First-principles data

With r²SCAN, we obtain for Ti$_{3}$NbC (space group C2/m, No. 12) a calculated band gap of 0.00 eV.
With r²SCAN, we obtain for the SrMg$_{2}$Au(130) surface (space group Cmcm, No. 63) a work function of 3.23 eV.
Calculations on CrB-type niobium monoboride with linear response in r²SCAN yield an electron-phonon coupling λ in r2SCAN of 0.25.
Calculations on calcite-type scandium borate (temperature: 300, grain: 20, mass of: Sc, mass: 118.7) with Boltzmann equation in r²SCAN, with Sc's mass set to 118.7 yield a mean lattice thermal conductivity at 300 K by the Boltzmann equation in r2SCAN, with one element's mass changed of 12.41 W/(m K), a lattice thermal conductivity in its best direction at 300 K by the Boltzmann equation in r2SCAN, with one element's mass changed of 13.03 W/(m K), a lattice thermal conductivity in its worst direction at 300 K by the Boltzmann equation in r2SCAN, with one element's mass changed of 12.10 W/(m K), a ratio of the best direction's lattice thermal conductivity to the worst's at 300 K by the Boltzmann equation in r2SCAN, with one element's mass changed of 1.08, a mean lattice thermal conductivity with one isotope of each element at 300 K by the Boltzmann equation in r2SCAN, with one element's mass changed of 12.67 W/(m K) and a mean width of the phonons, as a share of their frequency, at 300 K by the Boltzmann equation in r2SCAN, with one element's mass changed of 1.40 %.
With HSE06, we obtain for ordered AgGa$_{0.5}$Al$_{0.5}$O$_{2}$ (space group P$\bar{3}$m1, No. 164) (temperature: 300) a lattice thermal conductivity in its best direction at 300 K by the Boltzmann equation in HSE06 of 26.05 W/(m K), a mean lattice thermal conductivity with one isotope of each element at 300 K by the Boltzmann equation in HSE06 of 26.36 W/(m K), a share of the heat-carrying phonons' scattering that is by four-phonon collisions at 300 K by the Boltzmann equation in HSE06 of 12.1 %, a free path beyond which half of the heat is carried at 300 K by the Boltzmann equation in HSE06 of 41.0 nm, a lattice thermal conductivity along a at 300 K by the Boltzmann equation in HSE06 of 25.87 W/(m K) and a lattice thermal conductivity along b at 300 K by the Boltzmann equation in HSE06 of 25.87 W/(m K).
With r²SCAN's bands fitted to HSE06's (with spin-orbit coupling), we obtain for ordered CdSn$_{0.5}$Ge$_{0.5}$P$_{2}$ (space group I$\bar{4}$, No. 82) a band gap of the bands used, in HSE06 with spin-orbit coupling of 1.51 eV.
Calculations on Cu2MnS3 (space group Fdd2) with r²SCAN yield a largest atomic moment of 3.65 μB, a magnetisation of 0.32 T, a size of the spin polarisation at Fermi level of 91 % and a lead of parallel spins over the best other order of 56 meV per magnetic atom.
With r²SCAN+rVV10, we obtain for Bi$_{2}$OS$_{2}$ (space group P4/nmm, No. 129) a calculated band gap of 1.09 eV. Experimentally, it has an optical gap of 0.99 eV (from a Tauc plot that assumes a direct transition, at an unstated temperature, by diffuse reflectance, on a powder).